Ga₃Al₂Sb₂As₃ in R3m, no. 160
functional: MACE-MPA-0 (machine-learned potential)
arithmetic mean of the Voigt and Reuss shear moduli: 25.83 GPa
isotropic Young's modulus in the Voigt–Reuss–Hill (VRH) scheme: 66.99 GPa
elastic modulus C11: 93.43 GPa
elastic modulus C12: 35.54 GPa
elastic modulus C13: 32.16 GPa
elastic modulus C33: 107.7 GPa

hcp Ir in P6₃/mmc, no. 194
functional: GFN1-xTB (tight binding)
arithmetic mean of the Voigt and Reuss shear moduli: 69.41 GPa
isotropic Young's modulus in the Voigt–Reuss–Hill (VRH) scheme: 187.4 GPa
E − E_fcc: 63.33 meV/atom
VRH Poisson's ratio: 0.350
longitudinal wave speed c_L in a polycrystal: 3.813 km/s
v_t (polycrystal): 1.832 km/s
experimental value: Ir (Fm-3m): shear modulus 209 GPa (polycrystal, 298 K), Young's modulus 530 GPa; Ir (cubic, Fm-3m): transverse speed of sound 3.14 km/s (0 K); Ir (fcc, Fm-3m): Poisson's ratio 0.26 (298 K, annealed), longitudinal speed of sound 5380 m/s, or 5.38 km/s (293 K)

PbSrGe₂O₆ in P4/mmm, no. 123, keeping the BaSrGe₂O₆ lattice
functional: SevenNet-0 (machine-learned potential)
arithmetic mean of the Voigt and Reuss shear moduli: 85.20 GPa
isotropic Young's modulus in the Voigt–Reuss–Hill (VRH) scheme: 210.6 GPa
elastic modulus C11: 213.1 GPa
elastic modulus C12: 92.95 GPa
elastic modulus C13: 93.07 GPa
elastic modulus C33: 211.4 GPa

YGa₂AlN₄ in P4̄2m, no. 111
functional: SevenNet-l3i5 (machine-learned potential)
arithmetic mean of the Voigt and Reuss shear moduli: 51.85 GPa
isotropic Young's modulus in the Voigt–Reuss–Hill (VRH) scheme: 139.9 GPa
elastic modulus C11: 203.2 GPa
elastic modulus C12: 132.9 GPa
elastic modulus C13: 130.0 GPa
elastic modulus C33: 194.5 GPa

Rb₆BiAs in P4/mmm, no. 123
functional: DFT (PBE)
remark: doubtful
arithmetic mean of the Voigt and Reuss shear moduli: 4.67 GPa
isotropic Young's modulus in the Voigt–Reuss–Hill (VRH) scheme: 12.07 GPa
elastic modulus C11: 19.29 GPa
elastic modulus C12: 0.96 GPa
elastic modulus C13: 8.67 GPa
elastic modulus C33: 12.34 GPa

CdZn2Te3 in P3m1
functional: PET-OMAD-S (machine-learned potential)
arithmetic mean of the Voigt and Reuss shear moduli: 19.39 GPa
isotropic Young's modulus in the Voigt–Reuss–Hill (VRH) scheme: 50.84 GPa
elastic modulus C11: 74.05 GPa
elastic modulus C12: 30.78 GPa
elastic modulus C13: 27.83 GPa
elastic modulus C33: 82.58 GPa

ZrNBr in Pmmn, on the lattice of ZrNI
functional: PBE+D3(BJ)
arithmetic mean of the Voigt and Reuss shear moduli: 15.74 GPa
isotropic Young's modulus in the Voigt–Reuss–Hill (VRH) scheme: 36.59 GPa
VRH Poisson's ratio: 0.162

PdNiSi in P3m1, no. 156
functional: MACE-MPA-0 (machine-learned potential)
arithmetic mean of the Voigt and Reuss shear moduli: 40.20 GPa
isotropic Young's modulus in the Voigt–Reuss–Hill (VRH) scheme: 110.1 GPa
elastic modulus C11: 243.8 GPa
elastic modulus C12: 161.3 GPa
elastic modulus C13: 119.0 GPa
elastic modulus C33: 126.0 GPa

IrP₃ in Im3̄, no. 204, keeping the IrAs₃ lattice
functional: PET-OMat-S (machine-learned potential)
arithmetic mean of the Voigt and Reuss shear moduli: 77.36 GPa
isotropic Young's modulus in the Voigt–Reuss–Hill (VRH) scheme: 167.8 GPa
elastic modulus C11: 177.8 GPa
elastic modulus C12: 12.09 GPa
elastic modulus C44: 73.91 GPa
VRH Poisson's ratio: 0.085

Hg₂ZnTe₃ in C2, no. 5
functional: DFT (PBE)
arithmetic mean of the Voigt and Reuss shear moduli: 10.74 GPa
isotropic Young's modulus in the Voigt–Reuss–Hill (VRH) scheme: 26.47 GPa
VRH Poisson's ratio: 0.232
longitudinal wave speed c_L in a polycrystal: 2.040 km/s
v_t (polycrystal): 1.206 km/s

B₂Te₅ in I4/m, no. 87
functional: PET-OMat-S (machine-learned potential)
arithmetic mean of the Voigt and Reuss shear moduli: 16.89 GPa
isotropic Young's modulus in the Voigt–Reuss–Hill (VRH) scheme: 41.88 GPa
elastic modulus C11: 55.29 GPa
elastic modulus C12: -0.14 GPa
elastic modulus C13: 12.30 GPa
elastic modulus C33: 96.57 GPa

bcc Fe in Im3̄m, no. 229
functional: MEAM (force field)
arithmetic mean of the Voigt and Reuss shear moduli: 86.21 GPa
isotropic Young's modulus in the Voigt–Reuss–Hill (VRH) scheme: 221.9 GPa
elastic modulus C11: 242.4 GPa
elastic modulus C12: 139.0 GPa
elastic modulus C44: 121.5 GPa
VRH Poisson's ratio: 0.287
experimental value: shear modulus 82 GPa (polycrystal, electrolytic), Young's modulus 210 GPa (welded), C11 237 GPa (α, bcc, single crystal, 298 K), C12 141 GPa (α, bcc, single crystal, 298 K), C44 117 GPa (bcc), Poisson's ratio 0.29 (polycrystal, 295 K)